DFT results

formula & space group & system & expt. & theory & remark & calculated smallest direct gap [eV] \\
\hline
Na₄SnO₃ & Cc & -1.6% biaxial strain in the (100) plane & - & r²SCAN & - & 2.303 \\
InAl₅P₂As₄ & Pmm2 & - & - & GGA-PBE & - & 1.387 \\
Sn₃Ge₃Se₃TeS₂ & Amm2 & at 1 GPa & - & WC & doubtful: the gap is so narrow that the bands may be crossed or inverted & 0.121 \\
InGaS₃ & R3c & - & InGaS3 (P61): band gap 2.73 eV (imaging spectroscopic ellipsometry) & HSE06@PBE & doubtful: the step to a band edge, which was taken from another method's bands, may not hold here & 1.099 \\